According to PBE, CrF2KO in No. 123 has a mean atomic volume of 13 Å^3/atom.
At the HSE06 level, Na2C2O4 in P21/c shows a mean atomic volume of 12 Å^3/atom. In the lab, it shows a volume of 11.92 Å³/atom (295 K, diffraction).
According to optB86b-vdW, PbO (lead(II) oxide) in No. 160 has a mean atomic volume of 18 Å^3/atom. Measurements on PbO (P4/nmm) find a volume of 19.67 Å³/atom (182 K, diffraction).
At the HSEsol level, CsAlI4 (cesium tetraiodoaluminate) in No. 14 shows a mean atomic volume of 45 Å^3/atom.
At the HSEsol level, BaZnGe2Se6 in P31 (no spin) shows a mean atomic volume of 26 Å^3/atom.
According to r2SCAN, H2MgNiO4 in No. 6 (spin-unpolarized) has a mean atomic volume of 8 Å^3/atom.
According to PBE, Co3Ta2V in No. 166 has a mean atomic volume of 13 Å^3/atom.
According to r2SCAN+D4, BiLaO2Te in No. 156 has a mean atomic volume of 22 Å^3/atom.